Calculated properties

orthorhombic Au6AgPd (space group Cmmm) by HSE12 → theoretical band-gap energy 0.0 eV
orthorhombic TaNi2 (space group Cmcm), same cell size and shape as TaPt2 by LDA → theoretical band-gap energy 0.0 eV
tetragonal Sr2MgMoO6 (space group I4/m) by HSE12 → theoretical band-gap energy 4.1 eV [measured: band gap = 2.7 eV (powder, diffuse reflectance)]
diamond (C), uniaxially strained by +2.4% along [111], zero transverse strain by LDA → theoretical band-gap energy 4.1 eV [measured: unstrained C (diamond, Fd-3m): band gap = 5.4 eV (300 K)]
tetragonal MgHf2Au3 (space group P4/mmm), under an applied pressure of 10 GPa by revTPSS → theoretical band-gap energy 0.0 eV
tetragonal ordered Sn0.75Ge0.25 (space group P-4m2) by HSE06 → theoretical band-gap energy 0.0 eV
chalcopyrite ZnSnAs2 (space group I-42d), +1% biaxial strain in the (001) plane by HSE06 → theoretical band-gap energy 0.5 eV [measured: unstrained ZnSnAs2 (chalcopyrite, I-42d): band gap = 0.73 eV (300 K)]
monoclinic Cs2KTlF4 (space group Cm) by HSE06 → theoretical band-gap energy 5.1 eV
zinc blende ZnTe, [001] axis strained uniaxially by +1.2% by HSE06 → theoretical band-gap energy 2.2 eV [measured: unstrained ZnTe (sphalerite, F-43m): band gap = 2.25 eV (at Γ)]
orthorhombic ScHf2N (space group Cmmm) by r2SCAN+SOC → theoretical band-gap energy 0.0 eV
orthorhombic In2SSe2 (space group Imm2) by HSE06 → theoretical band-gap energy 1.8 eV
trigonal ordered Zr0.5Hf0.5S1.5Te0.5 (space group P3m1), (0001) in-plane biaxial strain of +0.5% by r2SCAN+rVV10 → theoretical band-gap energy 0.0 eV
tetragonal ordered Zn0.5Hg0.5Te (space group P-4m2) by HSE06 → theoretical band-gap energy 0.9 eV
rock salt SrO by HSE06 → theoretical band-gap energy 4.8 eV [measured: band gap = 5.7 eV]
orthorhombic NbInSn (space group Cmcm), same cell size and shape as ZrInSn by HSE12s → theoretical band-gap energy 0.0 eV
rhombohedral Cs2AuI (space group R-3m) by B1WC → theoretical band-gap energy 3.8 eV
tetragonal LaNbS4 (space group I4_1/a) by TM → theoretical band-gap energy 1.4 eV
monoclinic MgGa2S2Te2 (space group C2) by r2SCAN+rVV10 → theoretical band-gap energy 2.1 eV
L12 VNi3 by HSE06 → theoretical band-gap energy 0.0 eV
orthorhombic GaAl2N3 (space group Imm2) by DSH → theoretical band-gap energy 5.2 eV [measured: GaAl2N3 (alloy, P63mc): band gap = 4.87 eV (film, optical transmittance and reflectance)]
ScGe (space group Cmcm), +1.6% biaxial strain in the (001) plane by WC → theoretical band-gap energy 0.0 eV
monoclinic TaNbV3 (space group Cm), under an applied pressure of 3 GPa by r²SCAN → theoretical band-gap energy 0.0 eV
Ga5SbAs4 (space group I-4m2) by HISS → theoretical band-gap energy 1.4 eV
As4SeS3Cl4 (space group Cm) by HSE06+D3(BJ) → theoretical band-gap energy 1.9 eV